Computed values

DFT-r2SCAN predicts that Ti2S3Se (P3m1) (remark: doubtful) has a density of states within about 0.2 eV of the Fermi level of 0.144 states/eV per atom.

DFT-PBEsol gives Co3Cu (Pmmm) a density of 9.394 g/cm³, a mean distance to the nearest neighbour of 2.420 Å, a lattice constant a of 2.455 Å, a lattice constant b of 3.519 Å, a lattice constant c of 4.919 Å and a mean distance from the Cu site to its 12 nearest neighbours of 2.480 Å.

DFT-r2SCAN predicts that Al2Cu (C2/m) (+1% biaxial strain in the (001) plane, other dimensions held) has a density of states within about 0.2 eV of the Fermi level of 0.264 states/eV per atom, an energy relative to the unstrained cell of 2.087 meV/atom and a mean in-plane stress, positive in tension of 2.376 GPa.

DFT-PBE gives Na4B2O5 (C2/c) (under biaxial strain of -1% in the (100) plane) (remark: without LO-TO splitting) a top optical phonon of 1335 cm-1.

DFT-r2SCAN predicts that NbCd (Pmma) (under biaxial strain of +0.5% in the (001) plane) has a density of states within about 0.2 eV of the Fermi level of 0.726 states/eV per atom, a mean Fermi velocity of 4.062 10⁵ m/s, an energy relative to the unstrained cell of 0.539 meV/atom and a mean in-plane stress, positive in tension of 1.241 GPa.

As measured, In (I4/mmm) at ambient pressure has a plasma energy of 10.9 eV (unrestricted Drude plus two-Lorentz fit). PBE+D4 gives face-centered tetragonal indium (at 4 GPa) (remark: doubtful: it relaxed to a cell whose proportions differ from the given one's by over 8%) a density of states within about 0.2 eV of the Fermi level of 0.416 states/eV per atom, a mean Fermi velocity of 15.82 10⁵ m/s, a Drude plasma energy (mean over directions) of 11.13 eV, a Drude plasma energy (in the basal plane) of 10.94 eV, a Drude plasma energy (along c) of 11.51 eV and a resistivity times mean free path, ρλ (mean over directions) of 6.665 10⁻¹⁶ Ω m².

rigid-ion Morse (force field) gives MnZnTiO4 (Imma) (uniaxial strain ∥ [001]: -0.75%) a volume of 11 Å³/atom.

PET-OMAD-S (machine-learned potential) gives Sn2Ge3Si3 (P3m1) a bulk modulus of 62 GPa.